First-principles data

Compound & Space group & System & Functional & Remark & Result & measured \\
\hline
rhombohedral Pd$_{3}$Tl$_{2}$SeS & R3m & - & LDA & - & density of states within about 0.4 eV of the Fermi level 0.547 states/eV per atom & - \\
Zn5STe4 & Imm2 & - & Stillinger-Weber (force field) & - & volume 27 Å³/atom & - \\
TiPd4Ni3Ge4 & P-42m & (001) surface, 12.8 Å film & r²SCAN & - & net magnetic moment 0.1 μB/atom & - \\
Nb5Si3 & P63/mcm & Cu substituting for Si, 1 in 12 & r²SCAN & - & lattice constant a 7.540 Å; lattice constant c 5.244 Å; mean distance from the doped site to its 11 nearest neighbours 2.749 Å; change in volume per atom -0.099 % & - \\
tetragonal VWPd$_{4}$ & P4/mmm & - & PBEsol & - & density of states within about 0.2 eV of the Fermi level 0.852 states/eV per atom; shear modulus (Hill average) 93.42 GPa; Young's modulus (Hill average) 246.3 GPa; elastic constant C11 400.6 GPa; elastic constant C12 99.74 GPa; elastic constant C13 178.1 GPa & - \\
tetragonal Ru$_{4}$CuAl$_{5}$ & P4/m & - & vdW-DF2 & - & computed band gap 0.0 eV & - \\
rhombohedral CaScSe$_{2}$ (10-10) surface & R-3m & d$_{slab}$ = 6.8 Å & HSE06 & doubtful: it includes the strain energy of another functional's geometry & surface energy 1.0 J/m2 & - \\
cubic Ti$_{4}$Co$_{7}$Si$_{6}$ & Im-3m & neutral missing Si atom, 34-atom supercell, referenced to the pure elements & PBEsol & - & formation energy 3.5 eV & - \\
tetragonal NbNiCuAl & I-4m2 & - & PBEsol & - & density of states within about 0.4 eV of the Fermi level 0.581 states/eV per atom; shear modulus (Hill average) 54.87 GPa; Young's modulus (Hill average) 149.7 GPa; Poisson's ratio (Hill average) 0.364; longitudinal speed of sound in a polycrystal 5.849 km/s; transverse speed of sound in a polycrystal 2.701 km/s & - \\
Ti10PdSb5 & C2 & - & r2SCAN+D3(BJ)-ATM & - & density of states within about 0.4 eV of the Fermi level 0.842 states/eV per atom & - \\
MoTe2 & P-6m2 & sheet, 2 layers & HSE06 & - & computed smallest direct gap 1.433 eV & MoTe2 (P63/mmc): smallest direct gap = 1.06 eV (roughly, as the A exciton's energy, at an unstated temperature, by spectroscopic ellipsometry, on exfoliated multilayer flakes) \\
tetragonal TiVN$_{2}$ & P4/mmm & - & SCAN & - & density of states within about 0.4 eV of the Fermi level 0.646 states/eV per atom & - \\
trigonal LaIr$_{2}$O$_{6}$ & P-31m & neutral missing Ir atom, cell size N$_{atoms}$ = 27 & LDA & - & density of states within about 0.4 eV of the Fermi level 0.770 states/eV per atom; net spin moment of the cell 0.003 μB; largest spin moment on one atom 0.001 μB & - \\
tetragonal Cu$_{3}$AlTe$_{4}$ & I-42m & - & PBEsol & - & formation energy -0.1 eV/atom & - \\
tetragonal Li$_{4}$SSe (101) surface & P4/mmm & d$_{slab}$ = 6.7 Å & PBEsol & - & surface energy 0.3 J/m2 & - \\
rhombohedral In$_{3}$Al$_{2}$PSb$_{4}$ & R3m & Ge replacing Sb (site 2 of 4), 1 in every 16 substituted & r2SCAN+rVV10 & - & substitution energy 0.7 eV & - \\